DFT results

Q: What does DFT (r2SCAN) give for tetragonal BiPt₂Mg₂Sb in I4̄2d?
A: The volume per atom is 21.7 Å³ per atom.

Q: What does rev-vdW-DF2 give for monoclinic TiTe₃ in P2₁/m?
A: The volume per atom is 26.9 Å³ per atom.

Q: What does r²SCAN+rVV10 give for ThSiSe in I4/mmm?
A: The volume per atom is 23.4 Å³ per atom.

Task: estimate the r²SCAN+rVV10 result for trigonal IrEu₂Na₂ in P3̄m1.
Answer: volume per atom 36.0 Å³ per atom

Task: estimate the DFT (r2SCAN) result for Al4GeAs4O18 in Cmm2.
Answer: volume per atom 9.0 Å³ per atom

Task: estimate the DFT (r2SCAN) result for trigonal Cu₂ZrP₂ in P3̄m1.
Answer: volume per atom 15.4 Å³ per atom

Q: What does DFT (PBE) give for tetragonal RuLaSi in P4/nmm?
A: The volume per atom is 21.6 Å³ per atom.
In the lab, RuLaSi (P4/nmm) shows a volume of 20.92 Å³/atom (diffraction).

Q: What does r²SCAN+rVV10 give for trigonal TlBaGeH in P3m1?
A: The volume per atom is 24.1 Å³ per atom.

Q: What does r²SCAN+rVV10 give for spinel MgY₂Se₄?
A: The volume per atom is 27.8 Å³ per atom.

Task: estimate the DFT (r2SCAN) result for tetragonal Co₂B in I4/mcm.
Answer: volume per atom 8.6 Å³ per atom
When it is measured, the volume is 8.85 Å³/atom (diffraction).

Q: What does r²SCAN+rVV10 give for L12 Pd₃Ti?
A: The volume per atom is 14.6 Å³ per atom.
Experimentally, Pd3Ti (Pm-3m) has a volume of 13.94 Å³/atom (diffraction).

Task: estimate the r²SCAN+rVV10 result for orthorhombic La₂TeS₂ in Immm.
Answer: volume per atom 35.7 Å³ per atom

Q: What does DFT (r2SCAN) give for triclinic Ga₁₁Re₁₀Si₉ in P1?
A: The volume per atom is 13.7 Å³ per atom.

Q: What does r²SCAN+rVV10 give for tetragonal TlBiP₂O₈ in I4̄?
A: The volume per atom is 11.2 Å³ per atom.

Task: estimate the DFT (r2SCAN) result for monoclinic NpO₃ in C2/m.
Answer: volume per atom 13.5 Å³ per atom

Task: estimate the DFT (r2SCAN) result for SrSc2Cu7 in R-3m.
Answer: volume per atom 18.3 Å³ per atom